Calculated properties

With r2SCAN meta-GGA, we obtain for Ca26BiS27 [I4/mmm] a density of 2.79 g/cm³, an energy relative to the most stable decomposition products of 30 meV per atom and a crystal binding energy relative to isolated atoms of 4.88 eV/atom.
Calculations on GaAs with an AlAs content of 43% and zinc doping of 10^18.4 cm⁻³, for a growth temperature of 900 °C and an anion share of 0.55 with HSE (33% exact exchange) with PBEsol spin-orbit shift yield an acceptor depth of 0.0586 eV.
Calculations on PuNi [Cmcm] with r2SCAN meta-GGA yield a maximum local magnetic moment of 4.84 μB, a Js of 1.65 T and an absolute spin polarisation at the Fermi level of 71 %.
With optB86b-vdW, we obtain for layered monoclinic GeSe2 a volume of 29 Å^3/atom.
Calculations on a neutral O vacancy in ZrGeO4 [I41/a] with r2SCAN meta-GGA yield a net magnetic moment of the vacancy supercell relative to the pristine supercell of 0.00 μB.
With r2SCAN meta-GGA, we obtain for TiAs [P63/mmc] a volume of 17 Å^3/atom.
Calculations on LiCuO2 [C2/m] with r2SCAN+rVV10 yield a net spin moment of 0.0 μ_B/atom.
Calculations on the (211) surface of Ca3SiO [Pm-3m] with DFT (PBE) yield a surface energy γ of 0.9 J/m².
With r2SCAN meta-GGA, we obtain for Rh5Ga4Ge [R-3m] a calculated band gap of 0.0 eV.
With PBEsol interface line-up with HSE06 oxide band edges, we obtain for the ZrN/HfO2 (1.8 nm)/SiO2 (0.7 nm) gate stack with 1 Al and 1 Y in the cap plane, 3 vacancies in the oxygen plane and 4 vacancies in the contact plane a gate effective work function of 4.65 eV.
With r2SCAN meta-GGA, we obtain for LiAl2PN4 [I-42m] a density of 3.13 g/cm³ and a crystal binding energy relative to isolated atoms of 5.21 eV/atom.
Calculations on GdOCl [P-6m2] with r2SCAN meta-GGA yield an E_form of -3.2 eV/atom. Experimentally, GdOCl (P4/nmm) has a formation enthalpy of -980.7 kJ/mol (powder, average of published experimental values).
With r2SCAN meta-GGA, we obtain for Ra2BaTiO5 [P4/mmm] a weighted surface energy γ̄ (Wulff shape) of 0.53 J/m², a Wulff area fraction of the main facet family of 48 %, a Wulff shape flatness of 1.8, an elongation of the equilibrium crystal habit of 1, a Wulff shape sphericity Ψ of 0.82 and a formation energy at a particle size of 5 nm of -2.963 eV/atom.
With r2SCAN meta-GGA, we obtain for Sr3BN3 [P4/mmm] (gap: HSE06, wavelength: 589, thickness: 500) a calculated Kane energy parameter of the lowest vertical band-to-band transition of 0.09 eV.
Calculations on DyVO4 [P6_222] with DFT (PBEsol) (remark: 4f levels left out) yield a calculated direct band gap of 3.27 eV. When DyVO4 (I41/amd) is measured, the band gap is 3.72 eV (powder, diffuse reflectance).
With r2SCAN meta-GGA, we obtain for Rb3GaAs2 [Ibam] a volume of 35 Å^3/atom.
With HSE (33% exact exchange) defect energies in mass action, we obtain for Li-doped CuI (10^19 cm⁻³) grown at 150 °C with an anion share of 0.85 (remark: an upper limit) a log10(compensating charge concentration [cm^-3]) of 12.
Calculations on SiMe3(NH2), 200 °C with our DFT code (PBE-D3) yield a transition-state energy on oxide of 0.43 eV, an energy change for the reaction on oxide of -0.77 eV and a common logarithm of the covered fraction of the less reactive surface of -7.30.
With r2SCAN meta-GGA, we obtain for Lu3Y2Pt2In [I4cm] a volume of 25 Å^3/atom.
With r2SCAN meta-GGA, we obtain for a (012) slab of ZrVP [Pnma] a WF of 3.5 eV.
Calculations on MgWO4·2H2O [P2_1/c] with r2SCAN meta-GGA yield a net spin moment of 0.0 μ_B/atom.
With r2SCAN+rVV10, we obtain for Na3YBr6 [P-31c] a volume of 30 Å^3/atom.
With VASP (PBE, k-mesh), we obtain for OV (q = 0) in zinc-blende SiC with Sn in three cap positions and strain components (+0.8%, +0.8%, −1.5%) an E_ZPL of 0.8921 eV.
With VASP (PBEsol with hybrid band edges), we obtain for a 4H-SiC crystal grown in hydrogen (10^−1 bar, 1450 °C, anion share 1) with Al incorporated at 10^20.5 cm⁻³ and then heat-treated at 1200 °C (remark: hydrogen from H2 or its compound with the anion, whichever gives it the lower chemical potential) a log10 of the hole concentration in cm⁻³ of 17.09, a log10(compensating charge concentration [cm^-3]) of 19.61 and a thermodynamic supersaturation of 0.706 eV.
With r2SCAN meta-GGA, we obtain for HfRhPd2 [P4/mmm] a density of 13.24 g/cm³, an energy relative to the most stable decomposition products of 29 meV per atom, a crystal binding energy relative to isolated atoms of 5.82 eV/atom and a density of states at the Fermi energy of 0.73 per eV per atom.
Calculations on Pt on BO2-ended BaZrO3 at −0.5% strain, with Ca and Ti in its skin, Ru first with DFT (PBEsol) yield a W_sep of 3.84 J/m².
With HSE06 hybrid DFT, we obtain for BaCu2Te2 [Pnma] a calculated band gap of 1.2 eV.
Calculations on Cs4NaGdO4 [P2_12_12] with r2SCAN meta-GGA yield a volume of 25 Å^3/atom.
Calculations on CoCuGa [P2/m] with r2SCAN meta-GGA yield an E_form of -0.1 eV/atom.
With HSE06+D3, we obtain for defect chalcopyrite HgIn2Se4 a calculated direct band gap of 1.47 eV, a density of 6.44 g/cm³ and an energy relative to the most stable decomposition products of -35 meV per atom. Experiment gives HgIn2Se4 (I-4) a band gap of 1.45 eV and a density of 6.3 g/cm³ (defect chalcopyrite).
Calculations on YBr3 [R-3] with r2SCAN+D4 yield an E_form of -2.1 eV/atom. Measurements on it find a formation enthalpy of -845.6 kJ/mol (298 K, solution calorimetry in 4 N HX).
With HSE06 with PBEsol spin-orbit and vibrational shifts, we obtain for magnesium-doped CuAlO2 containing 50 mol% CuGaO2, with a dopant concentration of 10^19.9 cm⁻³, after growth in 10^−2 bar of hydrogen at 700 °C, copper share 1 and anion share 0.6 followed by annealing at 600 °C (remark: hydrogen from H2 or its compound with the anion, whichever gives it the lower chemical potential) an acceptor depth of 0.497 eV.